| crystal | space group | system | theory | theoretical energy band gap [eV] | expt. |
|---|---|---|---|---|---|
| Mg3MoO6 | R3 | - | G0W0 with spin-orbit coupling | 4.47 | - |
| HfNi2Al5 | I4/mmm | - | r2SCAN meta-GGA | 0.00 | - |
| InAlTe3 | Cc | - | HSE06 hybrid DFT | 1.61 | - |
| La3BiO6 | R-3 | - | HSE06 hybrid DFT | 3.87 | - |
| zircon-type scandium vanadate | - | - | r2SCAN meta-GGA | 3.02 | optical gap 3.49 eV (77 K, lowest band of the luminescence excitation spectrum) |
| ZrTiC | C2/m | - | r2SCAN meta-GGA | 0.00 | - |
| Sr$_{4}$Bi$_{2}$O | I4mm, tetragonal | start: r²SCAN | GW (G0W0 from r2SCAN) | 1.92 | - |
| kagome Fe$_{3}$Sn$_{2}$ | R$\bar{3}$m, rhombohedral | - | r2SCAN meta-GGA | 0.00 | - |